First-principles data

1. orthorhombic Cu2GeTe2S (Imm2): r2SCAN meta-GGA shear modulus 26 GPa, elastic modulus (E) 69 GPa
2. orthorhombic cesium lanthanum cadmium telluride (CsLaCdTe3) (Cmcm), (010)-oriented surface: the study of adsorption in HSE06 (starting from r2SCAN+rVV10's structures) adsorption energy E_ads of H at the HSE06 level 1.68 eV
3. cubic Fe3Ir intermetallic (Fm-3m): r2SCAN meta-GGA volume 12.7 Å3/atom
4. orthorhombic iron boride (FeB4) (Pnnm): r2SCAN+rVV10 volume 7.1 Å3/atom; vs expt.: volume = 7.28 Å³/atom (diffraction)
5. orthorhombic bismuth gallium sulfide (Bi3GaS6) (Cmc21), (130)-oriented surface: the study of adsorption in HSE06+D4 (starting from r2SCAN+rVV10's structures) HSE06-D4 adsorption energy of CO -0.31 eV
6. orthorhombic strontium tin selenide (Sr2SnSe4) (Ama2): r2SCAN meta-GGA shear modulus 15 GPa, elastic modulus (E) 38 GPa
7. CrTi3Se8 (R-3m): r2SCAN+rVV10 ρ_calc 5.16 g cm⁻³, signed distance to the hull of all other phases (positive above) 20 meV atom⁻¹, E_coh per atom 4.47 eV atom⁻¹, total DOS at the Fermi energy 0.32 per eV per atom
8. orthorhombic calcium lanthanum germanide (CaLaGe3) (Cmcm): r2SCAN meta-GGA volume 24.4 Å3/atom